We ran the Hubbard-I limit (on PBEsol, with multiplets scaled to measurement) on BaEuF4 (R-3m) and found that its valence of the f ion in the Hubbard-I limit is 2.

We ran the Hubbard-I limit (on PBEsol, with multiplets scaled to measurement) on Ca2Ge4Mg4Nd (Immm) and found that its valence of the f ion in the Hubbard-I limit is 3 and its Hubbard-I charge-transfer energy ΔCT (filled bands → f shell) is 1.8 eV.

When CeZrSb (I4/mmm) is calculated with the Hubbard-I limit (on PBEsol, with multiplets scaled to measurement), the valence of the f ion in the Hubbard-I limit is 3 and the Hubbard-I charge-transfer energy ΔCT (filled bands → f shell) is 3.5 eV.

We ran the Hubbard-I limit (on PBEsol, with multiplets scaled as the lanthanides' are) on CoSb2U (P4/nmm) and found that its valence of the f ion in the Hubbard-I limit is 3 and its Hubbard-I charge-transfer energy ΔCT (filled bands → f shell) is 4.1 eV.